r2SCAN+D3(BJ)-ATM run on α-dilithium oxide finished: mean atomic volume = 7.8 Å³/atom [experiment: volume = 8.22 Å³/atom (diffraction)]
DFT-PBEsol run on trigonal Fe3Co2Mn (P-3m1, No. 164) finished: mean atomic volume = 10.9 Å³/atom
DFT (r2SCAN) run on rhombohedral lutetium sesquioxide (Lu2O3) (R-3c, No. 167) finished: mean atomic volume = 13.6 Å³/atom [experiment: Lu2O3 (I213): volume = 13.94 Å³/atom (diffraction)]
DFT (LDA) run on orthorhombic Hg3STe2 (Imm2, No. 44) finished: mean atomic volume = 30.6 Å³/atom
DFT-PBEsol run on rhombohedral Bi6AgPt (R-3, No. 148) finished: mean atomic volume = 27.7 Å³/atom
DFT (r2SCAN) run on monoclinic gadolinium disilicate (Gd2Si2O7) (P21/c, No. 14) finished: mean atomic volume = 13.3 Å³/atom [experiment: Gd2Si2O7 (P-1): volume = 12.29 Å³/atom (diffraction)]
DFT-PBEsol run on trigonal FeCs2F6 (P-3m1, No. 164) finished: mean atomic volume = 17.9 Å³/atom
DFT (r2SCAN) run on Nb2CP (P63/mmc) finished: mean atomic volume = 13.6 Å³/atom
DFT-PBEsol run on orthorhombic CSi3 (Pmmn, No. 59) finished: mean atomic volume = 14.7 Å³/atom
revTPSS run on beta-cristobalite silicon(IV) oxide (I-42d, No. 122) finished: mean atomic volume = 15.6 Å³/atom [experiment: SiO2 (P3221): volume = 12.55 Å³/atom (diffraction)]
DFT-PBEsol run on tetragonal PdNiCo10Mn8 (I4/mmm, No. 139) finished: mean atomic volume = 11.2 Å³/atom
MACE-MPA-0 (machine-learned potential) run on monoclinic Al4Cu2Co (Cm, No. 8) finished: mean atomic volume = 13.5 Å³/atom
HISS+SOC run on Nb2V3Tl (Amm2) finished: mean atomic volume = 16.1 Å³/atom
WC run on monoclinic Zn2Cd3Te3Se2 (Cm, No. 8) finished: mean atomic volume = 29.5 Å³/atom
DFT (r2SCAN) run on monoclinic GaAl2InP3As (Pm, No. 6) finished: mean atomic volume = 22.2 Å³/atom
hybrid DFT (HSE06) run on orthorhombic Ca3S5O (Imm2, No. 44) finished: mean atomic volume = 22.6 Å³/atom
PET-OMat-S (machine-learned potential) run on hexagonal Zn4Sc3Si2 (P-62m, No. 189) finished: mean atomic volume = 16.8 Å³/atom
DFT (r2SCAN) run on tetragonal Zn4ScLa3 (P4/mmm, No. 123) finished: mean atomic volume = 24.2 Å³/atom
DFT-PBEsol run on monoclinic Mg2SiGeO6 (C2/m, No. 12) finished: mean atomic volume = 8.7 Å³/atom
DFT-PBEsol run on cubic GaNa3H6 (Fm-3m, No. 225) finished: mean atomic volume = 11.6 Å³/atom
DFT-PBEsol run on trigonal Ru2HfSr3O9 (P-3m1, No. 164) finished: mean atomic volume = 12.5 Å³/atom
SevenNet-l3i5 (machine-learned potential) run on monoclinic NiZrHfGeSi (Cm, No. 8) finished: mean atomic volume = 16.3 Å³/atom
DFT-PBEsol run on tetragonal Ni2VNb5 (P-4m2, No. 115) finished: mean atomic volume = 15.3 Å³/atom
PET-OMat-S (machine-learned potential) run on MoCu3RuNi3 (Pmm2) finished: mean atomic volume = 12.3 Å³/atom
DFT-PBEsol run on cubic elemental selenium (Se) (Pm-3m, No. 221) finished: mean atomic volume = 21.7 Å³/atom [experiment: Se (P21/c): volume = 30.28 Å³/atom (diffraction)]
hybrid DFT (HSE06) run on monoclinic Cs2GeBr3Cl2I (Cm, No. 8) finished: mean atomic volume = 37.3 Å³/atom
DFT (r2SCAN) run on Mg2In3 (R-3m) finished: mean atomic volume = 23.8 Å³/atom
BEEF-vdW run on tetragonal Zn2BaSi2 (I4/mmm, No. 139) finished: mean atomic volume = 21.0 Å³/atom
DFT-PBEsol run on CaIrIn4 (Pmma) finished: mean atomic volume = 22.7 Å³/atom
r2SCAN+rVV10 run on Ge2BiSb3Te8 (Pm) finished: mean atomic volume = 31.5 Å³/atom
EAM (force field) run on CoPd2Pt2Ni4 (Imm2) finished: mean atomic volume = 12.6 Å³/atom
SevenNet-0 (machine-learned potential) run on tetragonal Au3Nb2 (I4/mmm, No. 139) finished: mean atomic volume = 17.9 Å³/atom